Q: What does HSE12s give for AlSiCN (P3m1) (-3% biaxial strain in the (11-20) plane)?
A: The theoretical direct band gap is 5.716 eV.

Task: estimate the mBJ result for Na2CuSbS4 (I-42m, #121).
Answer: theoretical direct band gap 1.249 eV

Q: What does HSE give for chalcopyrite-type ZnSiP2 (+1.5% (001) biaxial strain, out-of-plane dimension fixed)?
A: The theoretical direct band gap is 1.971 eV.
As measured, unstrained ZnSiP2 (I-42d) has a smallest direct gap of 2.96 eV (298 K).

Task: estimate the GLLB-SC result for PbHfO3 (R3m, #160) (-2.25% (0001) biaxial strain, out-of-plane dimension fixed).
Answer: theoretical direct band gap 5.187 eV
Experiment gives unstrained PbHfO3 (perovskite, Pbam) a band gap of 3.4 eV (optical measurement).

Q: What does PBEsol+U give for baddeleyite TiO2 (under +1.5% shear between [100] and [010])?
A: The theoretical direct band gap is 2.697 eV.
As measured, unstrained TiO2 (anatase, I41/amd) has a smallest direct gap of 3.98 eV (experiment quoted from earlier work).

Task: estimate the r²SCAN result for CsKLi2O2 (Cm, #8).
Answer: theoretical direct band gap 2.574 eV

Task: estimate the HSE06+D3(BJ) result for GeAsSe (Pnna, #52) (+2.25% [010] uniaxial strain).
Answer: theoretical direct band gap 2.427 eV

Q: What does r²SCAN give for Al4CO4 (Cmc21, #36) (biaxially strained by +1% in the (001) plane)?
A: The theoretical direct band gap is 4.388 eV.

Task: estimate the r²SCAN+D3(BJ) result for LiI (P-3m1, #164).
Answer: theoretical direct band gap 4.823 eV
In experiments on LiI (Fm-3m), the optical gap is 5.94 eV (lowest exciton peak).

Q: What does TASK give for In4P3Sb (P-43m)?
A: The theoretical direct band gap is 0.944 eV.

Task: estimate the AM05 result for NaLuRuH6 (F-43m, #216) (under +2.25% shear between [110] and [001]).
Answer: theoretical direct band gap 2.572 eV

Q: What does TASK give for baddeleyite-type NbNO (P21/c)?
A: The theoretical direct band gap is 2.402 eV.
As measured, NbNO (P21/c) has a band gap of 2.1 eV (film).